Compound	Space group	Case	Theory	Remark	Result	measured
orthorhombic Cd3TeS2	Cmc21	ε = +3.6% along [100], all other strain components zero	r2SCAN	doubtful	strain energy 7.486 meV/atom	-
monoclinic Sn2GeSiO8	P2/m	-3% (001) biaxial strain	r²SCAN+D3(BJ)	-	strain energy 20.54 meV/atom; average in-plane stress (σxx + σyy)/2 (tensile > 0) -10.76 GPa	-
stannite-type Cu2ZnSnSe4	-	+1.5% (001) biaxial strain	PBE	-	strain energy 1.983 meV/atom	-
tetragonal ordered Cs0.5Rb0.5Cl	P4/mmm	-	rSCAN	-	me* 0.39 m_0	-
rhombohedral ordered Cd0.5Zn0.5Se	R3m	-	AM05	-	relative energy vs. the P3m1 polymorph -2.30 meV/atom	-
simple cubic Sn	-	-	WC	-	Fermi velocity averaged over the Fermi surface 13.20 10⁵ m/s	-
rhombohedral ordered Ga0.2Al0.8Sb	R3m	+1.5% (0001) biaxial strain	LDA	-	V/N 28.9 A^3/atom	-
orthorhombic CsCdClI2	Pmmm	-0.5% (010) biaxial strain	PBE	-	strain energy 0.286 meV/atom; average in-plane stress (σxx + σyy)/2 (tensile > 0) -0.164 GPa	-
tetragonal Ta4MoWCo2	P4/mmm	-	PBEsol	-	net magnetic moment μ 0.23 μ_B/atom	-
trigonal HgO	P3221	+1.5% (0001) biaxial strain	PBE+D3(BJ)	-	minimum optical phonon frequency ω_min at the Γ point (imaginary modes negative) 35.70 cm-1	-
orthorhombic LiZnPO4	Pnma	-	PBEsol	-	me* 0.45 m_0	-
orthorhombic ordered Sn0.5Si0.5O2	Cmmm	P = 4 GPa	MACE-MPA-0+D3(BJ) (machine-learned potential)	-	minimum optical phonon frequency ω_min at the Γ point (imaginary modes negative) 123.0 cm-1	-
SnSe	-	2D sheet, cell parameters taken from GeSe	HSE03	-	electron affinity χ 3.04 eV	-
orthorhombic MgEu2BSi2	Fddd	-	PBE+U	-	maximum atom-resolved spin moment 6.760 μ_B	-
tetragonal Cd2PbSSe2	I-4m2	-	revPBE+D3(BJ)	-	computed E_gap 1.12 eV	-
cubic LiGaC	F-43m	-	BLYP	-	me* 0.32 m_0	-
hexagonal Fe2PI	P-6m2	-	revPBE	-	net magnetic moment μ 1.09 μ_B/atom	-
tetragonal KLiPb2Cl6	P4/mmm	-	PET-MAD-S 1.6 (machine-learned potential)	-	formation energy per atom -1.46 eV per atom	-
tetragonal ScAsO4	I-4	-	revPBE+D3(BJ)-ATM	-	minimum optical phonon frequency ω_min at the Γ point (imaginary modes negative) 89.61 cm-1	-
WC-type MoP	-	P = 5 GPa	LDA	-	V/N 13.7 A^3/atom	MoP (P-6m2) at ambient pressure: volume = 14.35 Å³/atom (diffraction)
rock-salt CaS	Fm-3m	-	PBEsol	-	computed lowest direct bandgap 3.003 eV	smallest direct gap = 5.34 eV (NaCl type, single crystal, 2 K, direct gap at X point)
monoclinic TiPtS2Se2	P2/m	-	PBE	doubtful: it includes the strain energy of another functional's geometry	formation energy per atom -0.74 eV per atom	-
cubic CaSi2	Fm-3m	-	PBE	-	density of states within about 0.2 eV of the Fermi energy 0.450 states/eV per atom	-
monoclinic Sc5InN6	P2/m	uniaxial strain ε = -1% along [010]	r2SCAN	without LO-TO splitting	ω_max(Γ) 658 cm-1	-
RuNi	P4/mmm	+1.5% shear strain between [001] and [100]	PBEsol	-	computed E_gap 0.00 eV	-
trigonal Ru4Pt	P-3m1	-1% (0001) biaxial strain	PET-OMat-S (machine-learned potential)	-	strain energy 5.347 meV/atom; average in-plane stress (σxx + σyy)/2 (tensile > 0) -6.166 GPa	-
beta-HgS	-	-	r2SCAN	-	formation energy per atom -0.26 eV per atom	formation enthalpy = -53.6 kJ/mol (metacinnabar, 298.15 K)
monoclinic ordered Sn1.5Ge1.5N4	Pm	-	PBEsol	-	a-axis length 8.282 Å; b 3.246 Å; c 8.461 Å; crystal density 5.710 g/cm3; ⟨dNN⟩ 1.902 Å; conventional unit-cell parameter β 118.7 °	-
orthorhombic NaLiCo2O4	Pmm2	uniaxial strain ε = -1.6% along [001]	PBEsol	-	a-axis length 2.847 Å; b 3.900 Å; c 6.731 Å; crystal density 4.707 g/cm3; ⟨dNN⟩ 1.930 Å; shortest Na–neighbor distance in the first coordination shell 2.136 Å	-
W	Fm-3m	-	PBEsol	-	V/N 16.0 A^3/atom	W (Im-3m): volume = 15.85 Å³/atom (298 K, diffraction)
Ga5PAs4	I-4m2	-	PBEsol	doubtful: it includes the strain energy of another functional's geometry	formation energy per atom -0.33 eV per atom	-
monoclinic ZrI4	P2/c	-	GLLB-SC	-	reciprocal of the direction-averaged inverse hole effective mass 0.714 m_0	-